Computed values

| formula | symmetry | experiment | functional | volume [Å³/atom] |
|---|---|---|---|---|
| Sr2Pd4GeSb3 | P-4m2 | - | r2SCAN | 22.5 |
| La2Mg3Cu2Al | Cm | - | r2SCAN | 22.4 |
| Mo2P4O15 | P21/c | - | r²SCAN+U | 14.0 |
| Rb4PuF10 | P4/m | - | r2SCAN | 19.6 |
| Cs2KScAs2 | Ibam | - | r²SCAN+rVV10 | 35.8 |
| Sc2MnGe2 | C2/m | - | r2SCAN | 18.1 |
| BaSr3Pd8 | R3m | - | r2SCAN | 20.5 |
| Sn4SbTe3 | I4/mmm | - | r²SCAN+rVV10 | 30.6 |
| ScTi2 | Pmmn | - | r2SCAN | 19.6 |
| TiNi2Ga2 | Pmmn | - | r2SCAN | 14.0 |
| Am3TaO6 | P21/c | - | r2SCAN | 14.6 |
| YSc2Si4 | Immm | - | r2SCAN | 18.4 |
| Mn2O(PO4) | P-1 | - | r²SCAN+U | 11.2 |
| Ba3BeZr6Cl18 | R-3c | - | r²SCAN+rVV10 | 25.3 |
| NaCr(CO3)(SO4) | P21 | - | r²SCAN+U | 12.6 |
| BaCu4As2 | Cmmm | BaCu4As2 (R-3m): volume = 18.09 Å³/atom (diffraction) | r2SCAN | 18.5 |